First-principles data

ordered PbS₀.₅Se₀.₅ (C2/m) (-3% equibiaxial strain in (001)) was studied in HSE12s (remark: doubtful: the gap is so narrow that the bands may be crossed or inverted), where its theoretical energy band gap equals 0.06 eV. As measured, unstrained PbS0.5Se0.5 (alloy, Fm-3m) has a band gap of 0.33 eV (300 K). Within rVV10, boron nitride (Fmm2) ([001]–[100] shear strain: +4.5%) (remark: without LO-TO splitting) is found to have a highest-frequency Γ mode without LO–TO splitting of 1354 cm-1. Experimentally, unstrained BN (hexagonal, AA' stacking, P63/mmc) has a highest zone-centre phonon of 1366 cm⁻¹ (Raman spectroscopy). Hf3PtSe6Te2 (P2/m) was studied in MN12-SX, where its theoretical energy band gap equals 0.39 eV. CsZn2BO3Cl2 (R32) (-0.5% biaxial strain in the (0001) plane) was studied in SevenNet-0 (machine-learned potential), where its minimum optical phonon frequency ω_min at the Γ point (imaginary modes negative) equals 31.73 cm-1. Al₂Ga₄P₅Sb (P3m1) was studied in GGA-PBEsol, where its enthalpy of formation equals -0.33 eV/atom. Mn2W (C2/m) was studied in PET-OMat-S (machine-learned potential), where its enthalpy of formation equals 0.10 eV/atom. Sc6Bi2SbS3 (C2/m) (+0.8% uniaxial strain along [010]) was studied in GGA-PBEsol, where its minimum optical phonon frequency ω_min at the Γ point (imaginary modes negative) equals 70.11 cm-1. InNaH₄ (Cmcm) was studied in r²SCAN, where its harmonic mean of the directional hole effective masses equals 1.007 m₀.